Simulation summary

With mBEEF, we obtain for Cu3Ag (I4/mmm) a mean atomic volume of 13 Å^3/atom.

Calculations on Ca3Y (Cmmm) (at 8 GPa) with GAM yield a mean density of states in a window of roughly ±0.2 eV centred on E_F of 1.537 states/eV per atom and a mean Fermi speed of 1.698 10⁵ m/s.

Calculations on Ba2RuZnO6 (Fm-3m) with PBEsol (remark: not the ground state) yield a compression modulus of 142 GPa.

With evGW0@r²SCAN, we obtain for Tl4CdHgSi2S8 (P-42m) a calculated bandgap energy of 2.2 eV.

With PBEsol, we obtain for Cu3TaSe4 (I-42m) a mean atomic volume of 21 Å^3/atom.

With AM05, we obtain for AgLiIn2Te4 (P1) (remark: doubtful: it includes the strain energy of another functional's geometry) a ΔE_f of -0.4 eV atom⁻¹.

Calculations on CrB-type NbB (Cmcm) (+1% uniaxial strain along [100]) with PBEsol yield a mean atomic volume of 11 Å^3/atom. Experimentally, unstrained NbB (Cmcm) has a volume of 11.39 Å³/atom (diffraction).

With PBEsol, we obtain for Sr2TiSnO6 (Fm-3m) a mean atomic volume of 13 Å^3/atom.

Calculations on CoB (P63/mmc) with PBEsol yield a lowest ω_opt(Γ) (< 0 if imaginary) of 280.9 1/cm.

With PBEsol, we obtain for Al2B4NAs5 (Cm) a ΔE_f of 0.0 eV atom⁻¹.

Calculations on Y5Pb2O12 (C2/m) with SevenNet-0 (machine-learned potential) yield a ΔE_f of -2.6 eV atom⁻¹.

With PET-OMat-S (machine-learned potential), we obtain for IrAlF6 (R-3) an elastic stiffness constant C44 of 65.81 GPa, a Voigt-Reuss-Hill Poisson ratio ν_VRH of 0.146, a polycrystalline longitudinal elastic wave velocity v_l of 3.989 km s⁻¹, a transverse sound velocity v_t of the polycrystalline aggregate of 2.568 km s⁻¹ and an elastic-constant Debye temperature T_D of 366.1 K.

With PET-OMat-S (machine-learned potential), we obtain for Ga4B3N7 (R3m) a lowest ω_opt(Γ) (< 0 if imaginary) of 77.40 1/cm.

With HSE06@PBE, we obtain for NaMgSb (P4/nmm) (-1% uniaxial strain along [110]) a calculated bandgap energy of 1.6 eV.

Calculations on PbS (Cmcm) with HSE06 (remark: doubtful) yield an imaginary part of the refractive index at 589 nm of 0.247.

Calculations on La2Cu3AlSn4 (P-4m2) with r2SCAN yield a ΔE_f of -0.5 eV atom⁻¹.

Calculations on Cs2RhCl5 (P4/mmm) with r2SCAN yield a ΔE_f of -1.6 eV atom⁻¹.

With r2SCAN, we obtain for NaLaHf2O6 (R3) an electron band mass of 1.15 m_0.

With PBEsol, we obtain for Ir3RuTe8 (R-3) a mean atomic volume of 22 Å^3/atom.

Calculations on NpAu2Si2 (I4/mmm) with PBEsol+SOC yield a magnetic moment of 0.7 μ_B/atom.

With r2SCAN, we obtain for PbHgS2 (P3m1) a ΔE_f of -0.3 eV atom⁻¹.

Calculations on LaCu3Al2 (P6/mmm) with PET-MAD-S 1.6 (machine-learned potential) yield a modulus of rigidity (Hill average) of 45.80 GPa, a Young's modulus (Voigt–Reuss–Hill average) of 118.5 GPa, an elastic stiffness constant C11 of 134.8 GPa, an elastic stiffness constant C12 of 63.63 GPa, an elastic stiffness constant C13 of 75.02 GPa and an elastic stiffness constant C33 of 172.0 GPa.

Calculations on C7H3F2As (P21/m) with HISS+SOC yield a calculated direct band gap of 3.494 eV.

Calculations on 2H-TaSe2 (-1% uniaxial strain along [11-20]) with rVV10 yield a mean atomic volume of 23 Å^3/atom. When unstrained TaSe2 (P63/mmc) is measured, the volume is 21.58 Å³/atom (diffraction).